First-principles data

compound, case, method, remark, result, experiment
amorphous HfO₂ film surface with an areal OH density of 6.7/nm², "reaction O-[C4H12NSi]* + HfCp2Me2 → O-Hf(C5H5)2Me* + [C4H12NSi]Me (HfCp2Me2 = bis(cyclopentadienyl)dimethylhafnium) at a full inhibitor layer of bis(dimethylamino)dimethylsilane (bound by SiMe2(NMe2)2 + H* → SiC4H12N* + C2H7N; 1.7 per nm²), less one molecule per cell,, 1.19 nm² supercell, gas pressure 10 Pa", transition-state theory on rev-vdW-DF2//r2SCAN+rVV10, not checked against measurements; an unconfirmed saddle; one patch of a glass that a learned potential made; other bonds change too; with estimated vibrations, "log10 of the site-normalised net rate (s⁻¹) at 150 °C, parallel reactions not considered -24.2; log10 of the site-normalised net rate (s⁻¹) at 250 °C, parallel reactions not considered -20.2; log10 of the site-normalised net rate (s⁻¹) at 350 °C, parallel reactions not considered -17.4", -
"SiH(NMe2)3 adsorbed on bare Ge(100), with buckled dimers (p(2×2))", "molecular adsorption, coverage 0.78 nm⁻²", ωB97M-V//r2SCAN+rVV10, the same calculation in r2SCAN+rVV10 missed its lab check, Ead (negative values indicate attraction to the surface) -1.83 eV, -
orthorhombic platinum monosilicide, c > a > b, DFT-r2SCAN, the lattice has imaginary phonons at 295 K in one or more functionals, a-axis lattice constant 5.615 Å; b-axis length 3.611 Å; lattice parameter c 5.951 Å, "a = 5.61, b = 3.6, c = 5.95 Å (powder, X-ray diffraction, on the paper's own axes)"
bare Ru(0001), "surface Ru atom (bonded to 9 Ru, and to O of the adsorbate; 0.1 Å above the adsorbate-free surface's top heavy atom; one of 2 alike) beside the adsorbed product of the step MoO2Cl2 → MoO2Cl* + Cl*, coverage 0.99 per nm²", r2SCAN+rVV10, the product may have lower forms, shortest Ru–Ru bond length 2.58 Å; longest Ru–Ru bond length 2.82 Å; Ru(surface)-O(adsorbate) bond distance 2.06 Å, -
the reaction Rh(CH2CHCHCH2)Cp(g) + 47/2 O3(g) → Rh(s) + 9 CO2(g) + 47/2 O2(g) + 11/2 H2O(g), -, ωB97M(2) with measured sublimation enthalpies, the same calculation in ωB97M-V missed its lab check, reaction enthalpy ΔH at T = 298 K -95.50 eV, -
surface reaction Mo(CH₃)Cl_ads → MoCl_ads + CH₃_ads over Mo(321), -, rev-vdW-DF2, this method missed its lab check, activation barrier relative to the adsorbed reactant 0.21 eV, -
dissociative electron attachment to gas-phase CrO(OH) producing CrO⁻ and OH, -, B2GP-PLYP-D3(BJ)//ωB97X-D3(BJ), not checked against measurements; a ground state's spin is unsure, thermochemical onset at 0 K 3.52 eV, -
reaction Ni(C₂H₄)(g) + e⁻ → Ni⁺(g) + C₂H₄(g) + 2e⁻, -, PBE0-D3(BJ)//ωB97X-D3(BJ), not checked against measurements, thermochemical onset at 0 K 8.86 eV, -